With PET-OMat-S (machine-learned potential), we obtain for A15 Zr3Au (+3% isotropic strain within the (111) plane) a volume of 21.8 Å³ per atom. In the lab, unstrained Zr3Au (Pm-3n) shows a volume of 20.64 Å³/atom (diffraction). With r2SCAN meta-GGA, we obtain for cubic Li-Nb-Rh-Ga compound LiNbRhGa (space group #216) a volume of 14.2 Å³ per atom.